Calculated properties

Task: estimate the GW (G₀W₀@PBE) result for rock-salt sodium chloride (space group No. 225).
Answer: theoretical smallest direct gap 8.163 eV
Measurements on NaCl (Fm-3m) find a band gap of 8.5 eV (NaCl type).

Task: estimate the DFT-r2SCAN result for titanium tungsten oxide (TiWO5) (space group No. 31) (+1% isotropic strain within the (001) plane).
Answer: theoretical smallest direct gap 1.844 eV

Task: estimate the RPBE+D3 result for InAl3P2As2 (space group Pmm2).
Answer: theoretical smallest direct gap 1.440 eV

Task: estimate the DFT-PBEsol result for ordered Si0.5Ge0.5 (space group No. 156) (uniaxial [0001] strain of -1%).
Answer: theoretical smallest direct gap 0.742 eV

Task: estimate the HSE06@PBE result for AlGe2O6Ta (space group No. 225).
Answer: theoretical smallest direct gap 3.204 eV

Task: estimate the DFT-PBE result for Ca2SnTiO6 (space group P4/mmm).
Answer: theoretical smallest direct gap 2.436 eV

Q: What does rSCAN give for a sheet of HfNI?
A: The theoretical smallest direct gap is 2.561 eV.

Q: What does DFT-PBE give for ordered WS0.25Se1.75 (space group No. 156) ((0001) plane strained biaxially by +2.4%, remaining dimensions unchanged)?
A: The theoretical smallest direct gap is 0.809 eV.

Task: estimate the rSCAN result for ordered Zr0.5Ti0.5O2 (space group No. 115).
Answer: theoretical smallest direct gap 2.836 eV
In the lab, Zr0.5Ti0.5O2 (alloy, Pbcn) shows a band gap of 3.65 eV (diffuse reflectance at room temperature).

Task: estimate the GLLB-SC result for wurtzite AlN (space group P63mc) (+0.75% uniaxial strain along [11-20]).
Answer: theoretical smallest direct gap 6.378 eV
Experiment gives unstrained AlN (2H, P63mc) a band gap of 6.2 eV (direct).

Task: estimate the DFT-PBEsol result for ordered Hf0.25Zr0.5Ti0.25O2 (space group No. 10) (+2% isotropic strain within the (001) plane).
Answer: theoretical smallest direct gap 2.403 eV

Task: estimate the BLYP+D3 result for ordered Ga0.75Al0.25As (space group No. 6) (-1% isotropic strain within the (001) plane).
Answer: theoretical smallest direct gap 0.721 eV
When Ga0.75Al0.25As (alloy, F-43m) is measured, the band gap is 1.81 eV (film, 300 K, direct, reflectivity).

Q: What does DFT-PBEsol give for ordered PbS0.8Se0.2 (space group No. 119)?
A: The theoretical smallest direct gap is 0.566 eV.

Q: What does DFT-PBEsol give for potassium disilicate (K2Si2O5) (space group No. 88) (+2% isotropic strain within the (110) plane)?
A: The theoretical smallest direct gap is 4.416 eV.

Task: estimate the DFT-PBEsol result for GaH2O4Y (space group No. 6) (-3% isotropic strain within the (001) plane).
Answer: theoretical smallest direct gap 3.400 eV

Task: estimate the HSEsol result for InSbSe3 (space group No. 160) (-1.5% isotropic strain within the (0001) plane).
Answer: theoretical smallest direct gap 0.909 eV
In experiments on unstrained InSbSe3 (Pnma), the band gap is 0.92 eV (optical measurement).

Q: What does GW (G₀W₀@PBE) give for ordered TiSi0.5Ge0.5O4 (space group No. 44)?
A: The theoretical smallest direct gap is 3.138 eV.

Q: What does DFT-HSE06 give for silver copper bromide (AgCuBr2) (space group No. 115)?
A: The theoretical smallest direct gap is 2.188 eV.

Task: estimate the GW (G₀W₀@PBE) result for orthorhombic barium titanate.
Answer: theoretical smallest direct gap 4.512 eV
When BaTiO3 (tetragonal, P4mm) is measured, the smallest direct gap is 3.05 eV (single crystal, 298 K, from k^2 extrapolation, optical absorption edge).

Task: estimate the DFT (LDA) result for LiOSeY (space group No. 156) (in the YLiOTe lattice).
Answer: theoretical smallest direct gap 0.931 eV

Q: What does HSE06@PBE give for rock-salt cesium chloride?
A: The theoretical smallest direct gap is 6.352 eV.
Experiment gives CsCl (Pm-3m) a band gap of 8.3 eV.

Task: estimate the HSE06@PBE result for SbTaCl8 (space group Cmmm).
Answer: theoretical smallest direct gap 2.187 eV

Task: estimate the DFT-PBE result for ordered Ge0.25Si0.75O2 (space group No. 115) (at a pressure of 9 GPa).
Answer: theoretical smallest direct gap 5.124 eV

Q: What does RPBE give for zinc-blende copper(I) chloride (uniaxial [001] strain of -1%)?
A: The theoretical smallest direct gap is 0.539 eV.
In the lab, unstrained CuCl (F-43m) shows a band gap of 3.4 eV (0 K).

Q: What does GW (G₀W₀@PBEsol) give for copper aluminum tungsten oxide (CuAlW2O8) (space group No. 3)?
A: The theoretical smallest direct gap is 1.255 eV.

Task: estimate the HSE06@PBE result for cesium magnesium fluoride (CsMgF3) (space group No. 221).
Answer: theoretical smallest direct gap 9.050 eV

Q: What does HSE06@PBE give for indium gallium nitride (InGa2N3) (space group No. 8) (uniaxial [010] strain of -1%)?
A: The theoretical smallest direct gap is 1.734 eV.

Q: What does GFN1-xTB (tight binding) give for BP (space group Fmm2)?
A: The theoretical smallest direct gap is 0.798 eV.
Measurements on BP (F-43m) find a smallest direct gap of 4.25 eV (film, photo- and electroreflectance).

Q: What does LAK give for aluminum indium nitride (Al2InN3) (space group No. 12) (in the Sc2InN3 lattice)?
A: The theoretical smallest direct gap is 1.816 eV.

Task: estimate the DFT-PBE result for AlF3 (space group Pm-3m).
Answer: theoretical smallest direct gap 8.110 eV
Measurements on AlF3 (R-3c) find a band gap of 11.0 eV (approximate value).

Task: estimate the GW (G₀W₀@PBE) result for cubic perovskite cesium cadmium fluoride (space group No. 221).
Answer: theoretical smallest direct gap 7.069 eV

Task: estimate the DFT-r2SCAN result for chalcopyrite CdGeAs2 (space group I-42d) (remark: doubtful: the gap is so narrow that the bands may be crossed or inverted).
Answer: theoretical smallest direct gap 0.077 eV
As measured, CdGeAs2 (I-42d) has a band gap of 0.53 eV.